Computed values

crystal	space group	case	method	mean atomic volume [Å³ per atom]	experiment
trigonal In3Al2GaSb6	P31m	-	r²SCAN	32.1	-
tetragonal FeCo2Ge	P4/mmm	-	AM05	11.3	-
rhombohedral ordered In0.6Al0.4As0.2Sb0.8	R3m	at p = 3 GPa	SevenNet-l3i5 (machine-learned potential)	30.7	-
cubic KAgGeCl6	F-43m	-	PET-OMat-S (machine-learned potential)	25.8	-
beta-BeO	-	-1.2% biaxial strain parallel to (100)	PET-OMat-S+D3(BJ) (machine-learned potential)	7.1	unstrained BeO (P42/mnm): volume = 6.97 Å³/atom (diffraction)
Mg3NSb	Pm-3m	-	PBEsol+D3(BJ)	15.6	-
monoclinic MgPb2I6	C2/m	+1.5% axial strain in the [010] direction	HSE06+D3(BJ)	38.2	-
LiO	C2/m	-3.6% uniaxial strain along [010]	PBEsol	8.7	unstrained LiO (P63/mmc): volume = 8.37 Å³/atom (diffraction)
MgTlF3 fluoroperovskite	-	at p = 8 GPa	PET-OMat-S (machine-learned potential)	12.9	-
rhombohedral PtNi	R-3m	+1% biaxial strain parallel to (11-20)	HSE06	13.8	-
trigonal In4B2As3Sb3	P3m1	-	TM	25.9	-
orthorhombic Sr4Li3AgAs4	Imm2	-	r²SCAN	24.0	-